Calculated properties

| Crystal | Space group | Case | Theory | Result | measured |
|---|---|---|---|---|---|
| Zn3CdMg2O6 | Cm | -1.5% [001] uniaxial strain | r2SCAN | calculated band-gap energy 1.64 eV | - |
| GaSbTe3 | Cc | - | SevenNet-l3i5 (machine-learned potential) | wavenumber of the lowest-lying optical phonon at the Brillouin zone centre (negative if imaginary) 32.11 1/cm | - |
| In3Al2GaP3As3 | Cm | -3% uniaxial strain along [001] | GLLB-SC | reciprocal of the direction-averaged inverse hole effective mass 0.276 m0 | - |
| FeLiH4 | Cmmm | - | WC | atomic volume 7.3 Å^3/atom | - |
| OsK2Cl3Br3 | Fmm2 | - | MACE-MPA-0 (machine-learned potential) | wavenumber of the lowest-lying optical phonon at the Brillouin zone centre (negative if imaginary) -28.22 1/cm | - |
| BaTiO3 | Amm2 | -1% biaxial strain in the (010) plane | PBEsol | elastic strain energy 2.962 meV atom⁻¹; mean in-plane stress (negative in compression) -3.500 GPa | - |
| Ba2SrSn3O9 | P4/mmm | - | HSEsol | calculated band-gap energy 2.14 eV | - |
| WCa3O6 | R-3 | - | PBEsol | calculated band-gap energy 3.36 eV | WCa3O6 (P21/c): band gap 3.6 eV (powder, diffuse reflectance) |
| Ge5Si | P-3m1 | - | PET-OMAD-S (machine-learned potential) | wavenumber of the lowest-lying optical phonon at the Brillouin zone centre (negative if imaginary) 40.90 1/cm | - |
| WTaN2 | Imm2 | +1.5% equibiaxial strain in (001), other strain components zero | PBE | mean distance to the closest neighbouring atom 2.222 Å; smallest first-neighbour distance of tantalum 2.239 Å; maximum distance from Ta to its first-shell neighbors 2.242 Å | - |
| InAuSSe | R3m | - | TPSS | near-Fermi-level density of states (DOS, window half-width ≈ 0.2 eV) 0.474 states/eV per atom; Fermi-surface average of vF 5.108 10⁵ m/s | - |
| MnFe2Pt3 | P2/m | - | PBE | formation energy from the elements -0.24 eV atom⁻¹ | - |